Calculations on TlRhS2 (R-3m) with r2SCAN+rVV10 yield a bulk modulus of 78 GPa.

With a learned potential, on slabs that it relaxed and DFT didn't, we obtain for BiInO3 (I4/m) an average surface energy of the equilibrium crystal shape from slabs relaxed with a machine-learned potential rather than DFT of 0.50 J/m2, a relative area of the predominant {hkl} family on the equilibrium crystal shape (ECS), from MLIP-optimized slabs without DFT reoptimization of 43 %, a Wulff shape flatness (MLIP-relaxed slabs, no DFT relaxation) of 1, a Wulff shape elongation (MLIP-relaxed slabs, no DFT relaxation) of 1.08 and an equilibrium morphology sphericity (slabs optimised by ML potential, not by DFT) of 0.92.

Calculations on the (001) facet of B2SO6 (P21/c) with r2SCAN+rVV10 yield an E_surf of 0.39 J/m2.

Calculations on Hf21TlGeC14Sb13 (R3) with DFT (r2SCAN) yield a formation energy per atom of -0.79 eV atom⁻¹.

Calculations on the (100) facet of BeZn2 (P4/mmm) (slab: large) with BEEF-vdW, on RPBE's structures (remark: relaxed again to a volume 9% larger than its try's) yield an E_ads(Cl) from BEEF-vdW of -1.25 eV, an E_ads of OH (BEEF-vdW) of -0.82 eV and a chlorine adsorption energy minus OH adsorption energy calculated with the BEEF-vdW functional of -0.44 eV.

With r2SCAN+U+rVV10, we obtain for CuMg(OH)4 (P-1) a shear modulus μ of 38 GPa and an E-modulus of 94 GPa.

Calculations on WMnIr2 (P4/mmm) with DFT (r2SCAN) yield a volumetric mass density of 17.92 g/cm³, a cohesive energy per atom of 6.74 eV atom⁻¹ and a density of states at the Fermi level of 0.554 per eV per atom.

Calculations on NaSbTeO6 (P-31c) with DFT (r2SCAN) yield a shear modulus μ of 36 GPa and an E-modulus of 91 GPa.

Calculations on HgOS (R3) with r2SCAN+rVV10 yield a volumetric mass density of 7.05 g/cm³ and a cohesive energy per atom of 2.93 eV atom⁻¹.

Calculations on BaCuSi (P63/mmc) with r2SCAN+rVV10 yield a volume of 24.8 Å³ per atom.

Calculations on the (021) facet of La3Fe2Sb6 (Cmme) with DFT (r2SCAN) yield an E_surf of 0.79 J/m2.

With r2SCAN+rVV10, we obtain for ordered In0.25Ga0.75BO3 (P21/c) a shear modulus μ of 104 GPa and an E-modulus of 266 GPa.

Calculations on the (100) facet of ordered Ge0.125Si0.875 (I-42m) with r2SCAN+rVV10 yield an ionization energy of 5.20 eV.

Calculations on Zn2ReAs3O13 (P-3) with r2SCAN+rVV10 yield a bulk modulus of 101 GPa.

Calculations on Cs5K3BaTi2O9 (P-1) with DFT (r2SCAN) yield a volumetric mass density of 4.20 g/cm³ and a cohesive energy per atom of 4.40 eV atom⁻¹.

Calculations on BaS (Cmcm) with HSE06+D3 yield a volume of 28.7 Å³ per atom. In experiments on BaS (Fm-3m), the volume is 32.58 Å³/atom (diffraction).

Calculations on ScPdAl (Pnma) with DFT (r2SCAN) yield a formation energy per atom of -0.89 eV atom⁻¹.

Calculations on TiRu3O8 (Immm) with DFT (r2SCAN) (remark: the magnetic order is undecided) yield a net magnetization of 0.00 μ_B/atom.

With DFT (PBEsol), we obtain for UHf3C4 (P4/nmm) a formation energy per atom of -0.75 eV atom⁻¹.

With DFT (r2SCAN), we obtain for Al12O17 (Cm) a volumetric mass density of 3.19 g/cm³ and a cohesive energy per atom of 6.27 eV atom⁻¹.

Calculations on the (001) facet of MgSi2O5 (Cmme) with DFT (r2SCAN) yield an E_surf of 1.02 J/m2.

Calculations on Na5WSbS8 (P-4) with hybrid DFT (HSE06) yield a computed minimum direct band gap of 2.89 eV.

Calculations on HfMo2O6 (P21/c) with DFT (r2SCAN) yield a volumetric mass density of 7.49 g/cm³, a signed distance to the hull of all other phases (positive above) of 33 meV per atom, a cohesive energy per atom of 6.49 eV atom⁻¹ and a density of states at the Fermi level of 0.14 per eV per atom.

Calculations on PbMg3O2(BO3)2 (P21/c) (spin-unpolarized) with r2SCAN+rVV10 yield a volume of 10.3 Å³ per atom.